Calculated properties

SnNbSe$_2$Te$_2$ (space group P2/m) by DFT-PBE → crystallographic density D$_x$ 5.919 g/cm^3, average nearest-neighbor distance ⟨d$_{NN}$⟩ 2.701 angstrom, b 3.720 angstrom, length of lattice vector c 7.145 angstrom, conventional unit-cell parameter β 90.78 deg, Sn-site bond length averaged over the 6 nearest neighbours 2.879 angstrom
Mg2SiO4 (space group P-3m1) by DFT-r2SCAN (remark: without LO-TO splitting) → ω$_{max}$(Γ) 983 cm^-1 [experiment: Mg2SiO4 (Fd-3m): highest zone-centre phonon = 834 cm⁻¹ (Raman)]
Ca2Sb (space group I4/mmm), on the lattice of Ca2Bi by PET-MAD-S 1.6 (machine-learned potential) → bulk elastic modulus 33 GPa
LaScO3 (space group P3m1), on the lattice of LaYO3 by DFT-HSE06 → theoretical E$_g$ 4.9 eV [experiment: unstrained LaScO3 (Pnma): band gap = 6.0 eV (onset of optical conductivity)]
Zn$_4$AgNi$_3$ (space group Cmmm) by DFT-PBEsol → a-axis lattice constant 6.101 angstrom, b 11.98 angstrom, length of lattice vector c 2.715 angstrom, crystallographic density D$_x$ 9.128 g/cm^3, average nearest-neighbor distance ⟨d$_{NN}$⟩ 2.510 angstrom
ordered In$_{0.625}$Al$_{0.375}$N (space group P3m1) by DFT-r2SCAN → theoretical E$_g$ 0.9 eV
CuSe (space group F-43m) by DFT-PBEsol → volume 20 Å³ per atom [experiment: CuSe (P63/mmc): volume = 19.31 Å³/atom (diffraction)]
MgZnH2F2 (space group Cmmm) by DFT-PBE → hole conductivity effective mass (directional harmonic mean) 0.764 m_e
HfZrSi2O8 (space group C222) by DFT-PBE (remark: doubtful) → hole conductivity effective mass (directional harmonic mean) 5.091 m_e
ordered GaSe$_{0.5}$S$_{0.5}$ (space group P6$_3$mc) by r2SCAN+D4 → effective mass of electrons 0.47 m_e
AlIn$_2$AsSb$_2$ (space group C2/m) by PET-MAD-S 1.6 (machine-learned potential) → volume 26 Å³ per atom
K$_3$Cl$_2$I (space group P$\bar{6}$m2) by DFT-PBE (remark: doubtful: it includes the strain energy of another functional's geometry) → enthalpy of formation -1.8 eV atom⁻¹